Calculations on β-cristobalite O2Si in I-42d with non-SCC DFTB (tight binding) yield a volume of 14.1 Å³/atom. Measurements on O2Si (P3221) find a volume of 12.57 Å³/atom (diffraction). With PBEsol, we obtain for cubic O3W ((111) biaxial strain, ε = +1.2%) an energy relative to the unstrained cell of 3.487 meV/atom and a mean in-plane stress, positive in tension of 3.562 GPa.